* Zn4S3O (#215): MACE-MPA-0 (machine-learned potential) E_f -0.94 eV per atom
* LaPb2PO6 (#225): MACE-MPA-0 (machine-learned potential) E_f -2.09 eV per atom
* Mo3WS8 (#6), nanosheet, 1L nanosheet: SevenNet-l3i5+D3(BJ) (machine-learned potential) E_f -0.91 eV per atom
* NiYSi3 (#65): PBEsol E_f -0.77 eV per atom
* WIn3Al3O12 (#146): r2SCAN E_f -2.44 eV per atom
* Al2AsSb (#160): PET-OMat-S+D3(BJ) (machine-learned potential) E_f -0.20 eV per atom
* GaAlY4N6 (#146): PBEsol E_f -1.33 eV per atom
* GaInO3 (R3c): PBE+D3(BJ) (remark: doubtful: it includes the strain energy of another functional's geometry) E_f -1.69 eV per atom
* GaAlPBr, nanosheet: PBEsol E_f -0.41 eV per atom
* rubidium bromide (#221): RPBE (remark: doubtful: it includes the strain energy of another functional's geometry) E_f -1.59 eV per atom; vs lab value: RbBr (cubic, Fm-3m): formation enthalpy = -394.6 kJ/mol (298 K)
* ZrTiS6 (Pm), sheet, 1 layer: PET-OMat-S+D3(BJ) (machine-learned potential) E_f -1.19 eV per atom
* NbTaLi2O6 (#148): LDA (remark: doubtful: it includes the strain energy of another functional's geometry) E_f -2.93 eV per atom
* Bi8NaKO12I2 (#71): PBEsol E_f -1.12 eV per atom
* PtPdSe2S2 (#2): PBE (remark: doubtful: it includes the strain energy of another functional's geometry) E_f -0.26 eV per atom
* SnSi3 (#160): MACE-MPA-0 (machine-learned potential) E_f 0.12 eV per atom
* B2 cesium chloride: PBE E_f -2.20 eV per atom; vs lab value: formation enthalpy = -442.9 kJ/mol (compiled standard enthalpy)